Computed values

LDA predicts that ScZrNi in P4/mbm, tetragonal (compare: structure) has a V_LDA of 17.30 Å³/atom, a formation energy in the local density approximation of -0.314 eV/atom and a maximum atomic moment m_max within the LDA of 0.00 Bohr magnetons.
LDA predicts that Pb2MnO4 in P42/mbc, tetragonal (compare: mixture) has a V_LDA of 14.55 Å³/atom, a formation energy in the local density approximation of -1.556 eV/atom and a maximum atomic moment m_max within the LDA of 2.28 Bohr magnetons. In the lab, Pb2MnO4 (P-421c) shows a volume of 14.98 Å³/atom (diffraction).